Ni3PdGeSi [P3m1] / PBEsol / formation energy -0.46 eV/atom
VK2Cl3F [Immm] / r2SCAN+rVV10 (remark: not the ground state; doubtful) / mean electron effective mass 0.99 m_e
delta′-niobium nitride [P6_3/mmc] / r2SCAN / volume 10.7 Å³/atom; vs measured: volume = 10.55 Å³/atom (diffraction)
AlCo2Si2 [P-3m1], Na on the Si site, 8.33% Na / PBEsol / density of states within about 0.4 eV of the Fermi level 0.483 states/eV per atom
Ti3CrPt12 [P4/mmm], neutral Ti vacancy (site 1 of 2), 32-atom cell, from the pure elements / MS1 (remark: doubtful: it includes the strain energy of another functional's geometry) / formation energy 4.30 eV
Ti2In2P [R-3m] / PBEsol / calculated band gap 0.00 eV
In2ZnTi9 [P4/mmm], neutral Zn-on-In antisite defect, 24-atom cell / HISS / density of states within about 0.4 eV of the Fermi level 0.785 states/eV per atom
La2GaAl5 [Amm2], (010) surface, 13.2 Å film / N12 (remark: doubtful) / density of states within about 0.2 eV of the Fermi level 0.540 states/eV per atom
In2Sc3Y3N8 [Pm], Pb on the In site (site 1 of 2), 1 in 4 / HSE06 (remark: doubtful: it includes the strain energy of another functional's geometry) / substitution energy 2.62 eV
Au2Ca3Sr4(0 1 0) surface [C2/m], 4.1 Å film / r2SCAN / work function 2.48 eV
Ga4Ti2La(1 0 0) surface [I4/mmm], 3.4 Å film / HISS / density of states within about 0.2 eV of the Fermi level 1.057 states/eV per atom
Zr2MnIn2S6 [C2/m], Pb on the In site, 1 in 6 / HSE06 (remark: not the ground state) / calculated widest gap near the Fermi level 0.916 eV / calculated gap between filled and empty levels 0.000 eV / net spin moment of the cell 14 μB / largest spin moment on one atom 4.520 μB
AlCdAsSe(11-20) surface [R3m], 6.2 Å film / HSE06 / calculated smallest direct gap 1.808 eV
Ag3Ni2PtO6 [C2/m] / r2SCAN / volume 12.2 Å³/atom
W3Nb4 [Cm] / r2SCAN / lattice constant a 10.27 Å / lattice constant b 3.221 Å / lattice constant c 7.247 Å / density 12.91 g/cm³ / mean distance to the nearest neighbour 2.768 Å / β of the conventional cell 97.93 °
Ti2PtSi2 [P4/mbm] / r2SCAN+SOC / density of states within about 0.4 eV of the Fermi level 0.566 states/eV per atom